DFT results

We ran HSE06@PBE on rhombohedral GeSeSnTe (R3m) and found that its computed minimum direct band gap is 0.669 eV. We ran HSE06+D3 on a sheet of rhombohedral In₂S₂Se (R3̄m) (2 layers) (remark: doubtful: the cells may differ in a second way, such as a distortion that only some of them made, so their differences needn't come from the stated change) and found that its computed minimum direct band gap is 2.022 eV and its mh* (harmonic average over directions) is 0.481 m_e. We ran HSE06 on the (11-20) surface of CaMg5As4 (P-3m1) (4.3 Å film) and found that its computed minimum direct band gap is 1.804 eV. We ran HISS on an orthorhombic Cl₃HgTl(010) slab (Pnma) (6.4 Å film) and found that its computed minimum direct band gap is 4.674 eV. Experiment gives bulk Cl3HgTl (Pnma) a band gap of 2.74 eV (single crystal, 292 K, optical absorption edge). When the (110) surface of PtAgO2 (C2/m) (8.8 Å film) is calculated with HISS, the computed minimum direct band gap is 0.871 eV. We ran HSE06 on monoclinic Al₃AsInSb₃ (Cm) and found that its computed minimum direct band gap is 0.987 eV and its mh* (harmonic average over directions) is 0.183 m_e. We ran r²SCAN on a trigonal Pb₃Se₂Te(112̄0) slab (P3̄m1) (8.8 Å film) and found that its computed minimum direct band gap is 1.416 eV. We ran HSE12s on a (001) film of ordered Mg₀.₂Cd₀.₈O (about 9 Å thick) and found that its computed minimum direct band gap is 2.214 eV.